When Ba$_2$BiO$_6$Ta (I4/m) (+2.4% [001] uniaxial strain) is calculated with PET-OMAD-S (machine-learned potential), the lowest optical-branch frequency at the BZ center (negative for an imaginary mode) is 35.99 1/cm.
When KNiO$_9$P$_3$ (R3) ((11-20)-plane biaxial strain: +1.5%, cell clamped out of plane) is calculated with PBE, the largest single-site spin moment (m$_{max}$) is 1.660 Bohr magnetons, the E(ε) − E(0) is 1.287 meV/atom and the average in-plane stress (tensile positive) is 1.276 GPa.
We ran PBE on a freestanding sheet of ordered Zn$_{0.5}$Hg$_{0.5}$Br$_2$ (in-plane strain: +2.4%, biaxial) and found that its lowest optical-branch frequency at the BZ center (negative for an imaginary mode) is -145.0 1/cm.
When WVSSe3 (P3m1) (on the lattice of WMoSSe3) is calculated with PBE, the DOS near E$_F$ (about ±0.2 eV) is 0.172 states/eV per atom, the near-E$_F$ spin polarization is -23.53 % and the largest single-site spin moment (m$_{max}$) is 1.199 Bohr magnetons.
We ran BLYP on zinc-blende ZnS (F-43m) (-1.5% biaxial strain in the (001) plane) and found that its cell volume per atom is 21.0 A^3/atom. In the lab, unstrained ZnS (F-43m) shows a volume of 19.84 Å³/atom (diffraction).
When Cd4SSeTe2 (Pm) is calculated with Stillinger-Weber (force field), the B$_0$ is 48 GPa.
When AgO$_6$TlV$_2$ (C2/c) is calculated with PBE+U, the a-axis lattice constant is 11.06 Å, the b-axis length is 10.48 Å, the unit-cell parameter c is 5.986 Å and the angle between the a and c axes of the conventional cell is 105.6 degrees. Measurements on it find a = 10.736, b = 10.227, c = 5.83 Å (diffraction, on the paper's own axes).
We ran PBEsol on GeS$_4$Y$_2$ (I-4m2) (lattice fixed to that of GeSb$_2$S$_4$) and found that its computed E$_{gap}$ is 0.89 eV.
When MgZnO2 (P3m1) (+3% biaxial strain in the (0001) plane) is calculated with rigid-ion Morse (force field) (remark: doubtful: it relaxed to a cell whose proportions differ from the given one's by over 8%), the cell volume per atom is 10.6 A^3/atom.
We ran SevenNet-l3i5+D3(BJ) (machine-learned potential) on ordered Hf$_{0.5}$Zr$_{0.5}$GeO$_4$ (I-4) and found that its VRH shear modulus G is 86.56 GPa, its E$_{Hill}$ is 229.6 GPa, its elastic constant C$_{11}$ is 382.2 GPa, its elastic constant C$_{12}$ is 174.7 GPa, its elastic constant C$_{13}$ is 144.7 GPa and its elastic constant C$_{33}$ is 308.9 GPa.
We ran LDA on ordered Cs$_{0.2}$Na$_{0.8}$ (Immm) and found that its ρ$_{calc}$ is 1.682 g cm⁻³, its average nearest-neighbour interatomic distance is 3.616 Å, its a-axis lattice constant is 4.453 Å, its b-axis length is 5.935 Å, its unit-cell parameter c is 16.80 Å and its mean Na-site bond distance (CN = 14) is 4.230 Å.
We ran PBE+U on La$_3$Mn$_2$O$_8$Sc (P4mm) and found that its a-axis lattice constant is 4.055 Å and its unit-cell parameter c is 12.16 Å.
When a freestanding sheet of ordered Cd$_{0.5}$Zn$_{0.5}$I$_2$ is calculated with HSE06, the computed E$_{gap}$ is 3.23 eV.
When Se (P21/c) (-1% biaxial strain in the (001) plane) is calculated with HSE06@PBE, the computed E$_{gap}$ is 1.93 eV. As measured, unstrained Se (β, P21/c) has a band gap of 1.74 eV.
We ran PBEsol on Ni7Al2Si2 (P-6m2) and found that its ρ$_{calc}$ is 6.832 g cm⁻³, its average nearest-neighbour interatomic distance is 2.316 Å, its a-axis lattice constant is 3.869 Å, its unit-cell parameter c is 9.767 Å and its mean Si-site bond distance (CN = 10) is 2.445 Å.
When Pb2AsTaO6 (Amm2) is calculated with PBEsol, the cell volume per atom is 14.6 A^3/atom.
When Rb2SrCo2F8 (R-3m) is calculated with PBE+U, the total magnetic moment per atom is 0.46 μB/atom.
We ran optB86b-vdW on Co$_2$H$_6$SnZr (Amm2) (ferromagnetic configuration) and found that its total magnetic moment per atom is 0.03 μB/atom.
We ran PBE on ordered Hg$_{0.5}$Zn$_{0.5}$S$_{0.5}$Se$_{0.5}$ (R3m) (under biaxial strain of +2% in the (0001) plane) and found that its cell volume per atom is 25.7 A^3/atom.
We ran rigid-ion Morse (force field) on O$_2$Zr (P4$_2$/nmc) (uniaxial strain ∥ [001]: +2.4%, transverse dimensions constant) (remark: doubtful: this method may have relaxed the cell to another structure than the given one) and found that its E(ε) − E(0) is 12.78 meV/atom and its applied uniaxial stress (σ > 0 for tension) is 15.20 GPa.
We ran r2SCAN+rVV10 on BiGeSbSe$_4$ (R3m) and found that its computed lowest direct bandgap is 0.353 eV.
We ran PBEsol on rock-salt NbC (Fm-3m) (-4.5% biaxial strain in the (111) plane, other dimensions held) and found that its computed E$_{gap}$ is 0.00 eV. In the lab, unstrained NbC (Fm-3m) shows a band gap of 0 eV (a metal, no gap).
We ran LDA on 2H-Si$_{0.5}$Ge$_{0.5}$ (remark: doubtful: it includes the strain energy of another functional's geometry) and found that its ΔE$_f$ is 0.02 eV atom⁻¹.
We ran WC on Hf2TiC3 (I4/mmm) and found that its ΔE$_f$ is -0.99 eV atom⁻¹.
We ran HSEsol on Hf$_3$N$_8$Si$_3$ (P-6) (lattice fixed to that of Ge$_3$Si$_3$N$_8$) and found that its computed lowest direct bandgap is 2.078 eV.
We ran PBE+U on FeKO$_4$Si (Pna2$_1$) and found that its largest single-site spin moment (m$_{max}$) is 4.260 Bohr magnetons.
When MgCd3S2Se2 (Amm2) (+1.2% biaxial strain in the (010) plane) is calculated with r2SCAN, the reciprocal of the direction-averaged inverse hole effective mass is 0.377 m₀.
We ran HSE06 on MgN$_2$Sn (P3m1) (at 10 GPa) and found that its computed lowest direct bandgap is 1.057 eV. Experiment gives MgN2Sn (alloy, Fm-3m) at ambient pressure a band gap of 2.3 eV.
We ran LDA on AgAsPb (P4$_2$/mmc) (remark: doubtful: it includes the strain energy of another functional's geometry) and found that its ΔE$_f$ is 0.31 eV atom⁻¹.
We ran r2SCAN on LiNiO$_4$Zr (Pmc2$_1$) and found that its largest single-site spin moment (m$_{max}$) is 0.940 Bohr magnetons.
We ran PBE on Ge$_2$PbSn (R3m) (-0.5% [0001] uniaxial strain) and found that its cell volume per atom is 31.4 A^3/atom.
We ran PBEsol on zinc-blende BP (F-43m) (+1.5% biaxial strain in the (001) plane) (remark: without LO-TO splitting) and found that its ω$_{max}$(Γ) is 793 1/cm. When unstrained BP (zinc blende, F-43m) is measured, the highest zone-centre phonon is 794 cm⁻¹ (300 K, Raman scattering).